Benchmark for Co2P2O7 (C2/m)

Volume: calculated: optB88-vdW+U 10.93 Å³/atom; r2SCAN+rVV10 10.68 Å³/atom; HSE06 10.89 Å³/atom; HISS 10.76 Å³/atom; r2SCAN+U+rVV10 10.72 Å³/atom; PET-OMat-S (machine-learned potential) 11.08 Å³/atom; SCAN+rVV10 10.61 Å³/atom; CHGNet 0.3.0 (machine-learned potential) 11.1 Å³/atom; r²SCAN 10.78 Å³/atom; r2SCANh 10.74 Å³/atom; r2SCAN+U 10.83 Å³/atom; PBEsol 10.61 Å³/atom; MACE-MPA-0 (machine-learned potential) 11.25 Å³/atom | lab: 11.36 Å³/atom (298 K, diffraction)